Computed values

Task: estimate the PBEsol result for cubic dimagnesium silicide (Fm-3m) ((001) plane strained biaxially by -2.4%, remaining dimensions unchanged).
Answer: average nearest-neighbour interatomic distance 2.693 Å, smallest first-neighbour distance of silicon 2.693 Å and distance from Si to its farthest first-shell neighbor 2.693 Å

Q: What does r2SCAN give for NaN3 (R-3m) (at 10 GPa)?
A: The cell parameter a is 3.221 Å, the c is 15.21 Å, the D<sub>calc</sub> is 2.369 g/cm3, the average nearest-neighbour interatomic distance is 1.455 Å, the smallest first-neighbour distance of nitrogen is 1.171 Å and the distance from N to its farthest first-shell neighbor is 1.171 Å.
In the lab, NaN3 (F5_1, trigonal, R-3m) at ambient pressure shows a density of 1.846 g/cm³. In the lab, NaN3 (NaHF2 type, R-3m) at ambient pressure shows a = 3.63, c = 15.2 Å (hexagonal axes).

Task: estimate the HSE06 result for tetragonal lead(II) titanate (P4mm) (biaxially strained by -1.6% in the (001) plane).
Answer: calculated minimum vertical band gap 3.913 eV

Task: estimate the PET-OMAD-S (machine-learned potential) result for BeZnS2 (P-4m2).
Answer: enthalpy of formation -0.95 eV per atom

Task: estimate the MACE-MPA-0 (machine-learned potential) result for InAlNSb (R3m).
Answer: enthalpy of formation -0.07 eV per atom

Q: What does WC give for wurtzite ZnO (P63mc) (+2.4% biaxial strain in the (0001) plane)?
A: The calculated minimum vertical band gap is 0.732 eV.
In the lab, unstrained ZnO (wurtzite, P63mc) shows a band gap of 3.37 eV.

Task: estimate the RPBE result for spinel zinc orthosilicate.
Answer: enthalpy of formation -1.78 eV per atom
Experiment gives Zn2SiO4 (R-3) a formation enthalpy of -1636.7 kJ/mol, or -2.4233 eV/atom (298 K).

Q: What does GW (G0W0 from PBE) give for NaCl-type strontium monosulfide (biaxially strained by +1.5% in the (111) plane)?
A: The calculated minimum vertical band gap is 4.484 eV.
In experiments on unstrained SrS (NaCl structure, Fm-3m), the smallest direct gap is 4.83 eV (2 K, at X).

Q: What does PBEsol give for merenskyite (palladium ditelluride) (biaxially strained by -0.8% in the (0001) plane)?
A: The electrical resistivity at 300 K is 17.6 μΩ cm.
When unstrained PdTe2 (CdI2 type, P-3m1) is measured, the resistivity is 60 μΩ cm (ceramic, 300 K, electrical resistivity).

Task: estimate the mBJ result for rhombohedral B<sub>2</sub>AsSb (R3m) (uniaxial ε_[0001] = +1.5%, ε<sub>⊥</sub> = 0).
Answer: calculated bandgap energy 1.07 eV

Task: estimate the PBEsol result for trigonal MoWCGe (P3m1).
Answer: bulk modulus B<sub>0</sub> 275 GPa

Task: estimate the GFN1-xTB (tight binding) result for tetragonal ordered Ge<sub>0.5</sub>Si<sub>0.5</sub>C (P-4m2) (biaxially strained by +1% in the (100) plane).
Answer: atomic volume 11.9 Å³ per atom